First-principles data

* InGa$_2$Te$_3$ (C2/m, monoclinic): r2SCAN meta-GGA clamped-ion permittivity ε$_∞$ computed with the r2SCAN functional 8.81
* Ca$_2$Au$_7$Al$_3$ (P2/m, monoclinic): r2SCAN meta-GGA relative width of the superconducting gap distribution on the Fermi surface (r2SCAN functional) 56 %, superconducting coherence length in the clean limit 223 nm, λ$_L$ (clean limit, r2SCAN) 48 nm, λ⟨ω²⟩ (r2SCAN) 113 meV², logarithmic average phonon frequency ω$_{log}$ in r2SCAN 5.3 meV
* YMoN$_3$ (C2/c, monoclinic): DD-RSH-CAM with spin-orbit coupling theoretical band gap 3.3 eV
* RbNaTa$_2$O$_6$ (P4/mmm, tetragonal): r2SCAN meta-GGA crystal density 7.41 g/cm3, energy relative to competing phases 25 meV atom⁻¹, E$_{coh}$ 6.31 eV per atom
* ErHPo (P-6m2): r2SCAN meta-GGA λ (r2SCAN, 0.05 holes/atom) 0.419, r2SCAN logarithmically averaged phonon energy ħω_log at a doping of 0.05 holes per atom 12.0 meV, r2SCAN superconducting transition temperature from anisotropic theory with 0.05 holes per atom 0.5 K, r2SCAN T$_c$ for p-type doping of 0.05 holes per atom 0.6 K
* Mn3TeO6 (R-3), temperature: 300, grain: 20: Boltzmann equation in PET-OMat, on a structure that the potential relaxed and DFT didn't (remark: without scattering by spins) MLIP-based phonon thermal conductivity in the b direction at 300 K from Boltzmann transport theory 3.87 W/m·K, c-axis lattice thermal conductivity at 300 K from the Boltzmann transport equation with a machine-learned potential 3.73 W/m·K, average lattice thermal conductivity at 300 K for a grain size of 20 nm (BTE, machine-learning potential) 1.96 W/m·K
* SrZnB$_2$O$_5$ (C2, monoclinic): r2SCANh, of the electrons alone, at long wavelengths optical anisotropy Δn 0.108, refraction index 1.670
* ScAl3N4 (Cm): a model fitted to full electron-phonon transport (PBEsol, on bands fitted to HSE06's) maximum n-type power factor (direction-averaged, from a model fitted to full matrix elements) 15 μW/(cm K²)
* BiRhTe (P2$_1$3, cubic): HSEsol atomic volume 22 Å³ per atom
* Cs$_3$Nd(PO$_4$)$_2$(0001) (P$\bar{3}$m1, trigonal): r2SCAN meta-GGA (remark: may be polar) γ$_{surf}$ 0.7 J m⁻²
* YbNi4P2 (P42/mnm), (221) surface, no spin: r2SCAN meta-GGA γ$_{surf}$ 1.6 J m⁻²
* ThNi5 (P6/mmm): r2SCAN meta-GGA E$_{form}$ -0.4 eV per atom; vs measured: formation enthalpy -208.8 kJ/mol (high-temperature direct synthesis calorimetry)
* GdInO3 (Pnma), temperature: 300: r2SCAN meta-GGA four-phonon contribution to the total scattering rate of heat-carrying phonons at 300 K (BTE, r2SCAN) 22.2 %, κ-weighted median phonon MFP (r2SCAN, BTE, 300 K) 4.9 nm
* YGaTeO$_6$ (P$\bar{3}$1c, trigonal), temperature: 300, mass of: Y, mass: 23.0: Boltzmann equation in r2SCAN, with Y's mass set to 23 directionally averaged κ$_L$ at 300 K from the r2SCAN phonon BTE with one element's mass altered 12.41 W/m·K, maximum directional κ$_L$ at 300 K from the r2SCAN phonon Boltzmann transport equation with one element's mass modified 13.78 W/m·K, lattice thermal conductivity along the least conductive direction at 300 K (BTE, r2SCAN, one element's atomic mass modified) 9.69 W/m·K, ratio of maximum to minimum directional lattice thermal conductivity at 300 K from the Boltzmann transport equation with r2SCAN and an altered atomic mass for one element 1.42, isotopically pure average lattice thermal conductivity at 300 K (r2SCAN, BTE, one element's mass changed) 12.56 W/m·K, average phonon linewidth-to-frequency ratio at 300 K from the r2SCAN Boltzmann transport equation with the mass of one element modified 1.34 %
* Ag2In2GeS6 (Cc): AMSET without the carriers' screening of phonons (r2SCAN's bands fitted to HSE06's, with spin-orbit coupling) AMSET electron drift mobility at T = 600 K 38 cm²/(V s), maximum n-type power factor at 600 K (AMSET) 3.2 μW/(cm K²), AMSET-predicted Seebeck coefficient α at 600 K for 10¹⁹ cm⁻³ electron doping -223 μV/K, peak n-type ZT at 600 K with an assumed lattice thermal conductivity 0.16, electron mobility μ$_e$ at 600 K along the second-highest-mobility axis (AMSET) 37 cm²/(V s), inverse electron lifetime due to polar phonons in the impurity-free crystal at 600 K 165.3 per ps
* Sr2Fe3Sb(PO4)6 (R3), (11-26) surface: r2SCAN+U+rVV10 (remark: perhaps lowered by a distortion) γ$_{surf}$ 1.1 J m⁻²
* Ca$_3$Mn$_2$Si$_3$O$_{12}$ (I4$_1$/a, tetragonal): r2SCAN+U theoretical band gap 1.4 eV
* ZnAuF$_5$ (P$\bar{1}$, triclinic): r2SCAN with the gap of HSE06, with independent particles k$_{film}$(193 nm) 0.21, n$_{film}$(193 nm) 1.88
* CuIn$_2$AsTe$_2$ (I$\bar{4}$m2, tetragonal): HSE06 hybrid DFT lattice thermal conductivity along the a axis at 300 K from the Boltzmann transport equation with HSE06 9.10 W/m·K, κ$_{lat}$ along the b axis at 300 K from the phonon Boltzmann equation in HSE06 9.10 W/m·K, lattice thermal cond. κ$_{latt}$ ∥ c (T = 300 K, HSE06, Boltzmann eq.) 5.93 W/m·K, MFP below which phonons contribute 50% of κ$_{lat}$ at 300 K (HSE06, BTE) 104.6 nm, orientation-averaged phonon thermal conductivity at 300 K excluding phonon-isotope scattering (BTE with the HSE06 hybrid functional) 8.13 W/m·K, four-phonon scattering rate normalized to the total rate for heat-carrying phonons at 300 K (BTE at the HSE06 level) 16.2 %
* AgRhS$_2$ (R3m, rhombohedral): r2SCAN+rVV10 bulk elastic modulus 105 GPa
* chalcopyrite zinc silicon arsenide: r2SCANh static dielectric constant ε$_0$ 12
* tetragonal copper(I) sulfide: AMSET without the carriers' screening of phonons (r2SCAN's bands fitted to HSE06's, with spin-orbit coupling) AMSET electron drift mobility at T = 600 K 208 cm²/(V s), maximum n-type power factor at 600 K (AMSET) 12.1 μW/(cm K²), AMSET-predicted Seebeck coefficient α at 600 K for 10¹⁹ cm⁻³ electron doping -211 μV/K, peak n-type ZT at 600 K with an assumed lattice thermal conductivity 0.50, electron mobility μ$_e$ at 600 K along the second-highest-mobility axis (AMSET) 211 cm²/(V s), inverse electron lifetime due to polar phonons in the impurity-free crystal at 600 K 31.8 per ps
* SrYScTe$_4$ (Pnma, orthorhombic): an optimally tuned hybrid with spin-orbit coupling theoretical band gap 1.4 eV
* LaNi$_4$Au$_8$ (I4/mmm, tetragonal): r2SCAN meta-GGA (remark: the magnetic order is undecided) magnetic moment per atom 0.0 μB per atom